DFT results

DFT-HSE06 run on In₃Sc₄YN₈ [Cm, #8] finished: calculated largest spacing between adjacent energy levels near the Fermi level = 2.463 eV, calculated E_LUMO − E_HOMO = 2.463 eV
DFT-HSE06 run on ordered Sc₀.₅In₀.₂₅Al₀.₂₅N [Cmmm, #65], neutral aluminum-on-indium antisite, 48-atom cell finished: calculated largest spacing between adjacent energy levels near the Fermi level = 2.046 eV, calculated E_LUMO − E_HOMO = 2.046 eV
DFT-HSE06 run on alpha-PbO2-type germanium dioxide finished: calculated largest spacing between adjacent energy levels near the Fermi level = 4.071 eV, calculated E_LUMO − E_HOMO = 4.071 eV [experimental value: GeO2 (rutile, P42/mnm): band gap 4.68 eV (10 K, optical absorption)]
evGW0@PBEsol run on Zn₃BeTe₄ [P4̄3m, #215] finished: calculated largest spacing between adjacent energy levels near the Fermi level = 2.643 eV, calculated E_LUMO − E_HOMO = 2.643 eV
HISS run on In₂NiGeO₆ [R3, #146] finished: calculated largest spacing between adjacent energy levels near the Fermi level = 4.286 eV, calculated E_LUMO − E_HOMO = 4.286 eV, largest local magnetic moment (spin contribution) = 1.773 μB
DFT-HSE06 run on NaFr₂AsBr₆ [Fm3̄m, #225] finished: calculated largest spacing between adjacent energy levels near the Fermi level = 3.297 eV, calculated E_LUMO − E_HOMO = 3.297 eV
DFT-HSE06 run on CaTa4O11 [P6322], Se substituting for O (site 3 of 3), 1 in 22 finished: calculated largest spacing between adjacent energy levels near the Fermi level = 3.123 eV, calculated E_LUMO − E_HOMO = 3.123 eV [experimental value: undoped CaTa4O11 (P6322): band gap 4.4 eV (powder)]
DFT-r2SCAN run on TiSiC2 [P-4m2], N substituting for C, 1 in 16 finished: calculated largest spacing between adjacent energy levels near the Fermi level = 0.814 eV, calculated E_LUMO − E_HOMO = 0.000 eV
DFT-HSE06 run on iron(III) fluoride (FeF₃) [I4₁/amd, #141], lead replacing iron, 1 in 8 finished: calculated largest spacing between adjacent energy levels near the Fermi level = 1.772 eV, calculated E_LUMO − E_HOMO = 1.330 eV, total spin moment per cell = 4 μB, largest local magnetic moment (spin contribution) = 4.286 μB
r2SCAN+D3(BJ)-ATM run on La₃NTe₃ [C2/m, #12], phosphorus replacing tellurium (next to 5 La and 1 Te), 5.56% P finished: calculated largest spacing between adjacent energy levels near the Fermi level = 0.762 eV, calculated E_LUMO − E_HOMO = 0.762 eV
HSE12 run on CuPS₃ [P4₂/mnm, #136], antimony replacing phosphorus, 1 in 8 finished: calculated largest spacing between adjacent energy levels near the Fermi level = 2.241 eV, calculated E_LUMO − E_HOMO = 2.241 eV [experimental value: undoped CuPS3 (P42/mnm): band gap 2.2 eV (298 K, UV-vis diffuse reflectance)]
DFT-HSE06 run on Cu2GaAlS2Se2 [C2], Hg substituting for Cu (site 2 of 2), 1 in 10 finished: calculated largest spacing between adjacent energy levels near the Fermi level = 1.676 eV, calculated E_LUMO − E_HOMO = 0.000 eV
DSH run on lithium yttrium tungstate (LiYW₂O₈) [P2/c, #13], lead replacing lithium, 1 in 4 finished: calculated largest spacing between adjacent energy levels near the Fermi level = 3.394 eV, calculated E_LUMO − E_HOMO = 0.197 eV, total spin moment per cell = 1 μB, largest local magnetic moment (spin contribution) = 0.219 μB
GW (G0W0@r2SCAN) run on ordered Sc₀.₅In₀.₁₂₅Ga₀.₃₇₅N [P3m1, #156] finished: calculated largest spacing between adjacent energy levels near the Fermi level = 2.277 eV, calculated E_LUMO − E_HOMO = 2.277 eV
DFT-HSE06 run on Y2Se3 [C2/m], neutral Se vacancy (site 1 of 2), 30-atom cell (remark: doubtful: the moment doesn't fit the electron count, so bands are partly filled on this k-mesh) finished: calculated largest spacing between adjacent energy levels near the Fermi level = 1.385 eV, calculated E_LUMO − E_HOMO = 0.000 eV, total spin moment per cell = 1.5 μB, largest local magnetic moment (spin contribution) = 0.100 μB
DD-RSH-CAM run on ordered In₀.₅Ga₀.₅S₀.₅Se₀.₅ [C2/m, #12], arsenic replacing sulfur, 1 in 6 finished: calculated largest spacing between adjacent energy levels near the Fermi level = 1.304 eV, calculated E_LUMO − E_HOMO = 0.000 eV
DFT-r2SCAN run on coesite (silica), iridium replacing silicon (site 2 of 2), 1 in 8 (remark: doubtful) finished: calculated largest spacing between adjacent energy levels near the Fermi level = 1.565 eV [experimental value: undoped SiO2 (phase not stated): band gap 9.0 eV (indirect)]
r2SCAN+rVV10 run on ordered W₀.₇₅Mo₀.₂₅S₀.₇₅Te₁.₂₅ [P1, #1] finished: calculated largest spacing between adjacent energy levels near the Fermi level = 0.568 eV, calculated E_LUMO − E_HOMO = 0.568 eV
B1WC run on MgCa₂BaSe₄ [Cmcm, #63], arsenic replacing selenium (next to 4 Ca), 1 in 16 finished: calculated largest spacing between adjacent energy levels near the Fermi level = 1.365 eV, calculated E_LUMO − E_HOMO = 1.365 eV, total spin moment per cell = 1 μB, largest local magnetic moment (spin contribution) = 0.321 μB
DFT-HSE06 run on Ag3PSe4 [Pmn21], Al substituting for P, 1 in 4 finished: calculated largest spacing between adjacent energy levels near the Fermi level = 1.384 eV, calculated E_LUMO − E_HOMO = 0.000 eV
DFT-PBEsol run on Cd₄Mg₂S₃Se₃ [P3m1, #156] finished: calculated largest spacing between adjacent energy levels near the Fermi level = 1.032 eV, calculated E_LUMO − E_HOMO = 1.032 eV
DFT-PBEsol run on ZnCdSiO₄ [Cm, #8], neutral missing oxygen atom (site 2 of 6), 28-atom cell finished: calculated largest spacing between adjacent energy levels near the Fermi level = 1.369 eV, calculated E_LUMO − E_HOMO = 1.369 eV
PBE0-1/3 run on ordered ZnS₀.₇₅Te₀.₂₅ [Amm2, #38], neutral native zinc interstitial, 32-atom cell finished: calculated largest spacing between adjacent energy levels near the Fermi level = 2.455 eV, calculated E_LUMO − E_HOMO = 2.455 eV
DFT-PBEsol run on Ga2O3 [P63/mmc], Ge substituting for Ga (6-fold site), 1 in 16 finished: calculated largest spacing between adjacent energy levels near the Fermi level = 1.821 eV, calculated E_LUMO − E_HOMO = 0.000 eV [experimental value: undoped Ga2O3 (C2/m): band gap 4.8 eV]